DFT results

Compound, Space group, Theory, Calculated lowest direct bandgap [eV], experimental value
rhombohedral GaAsF6, "R-3, no. 148", HSE06, 5.64, -
Be2SiO4, R-3, HSE06, 7.95, "band gap = 8.5 eV (single crystal, 300 K, estimate from VUV reflection and luminescence excitation spectra)"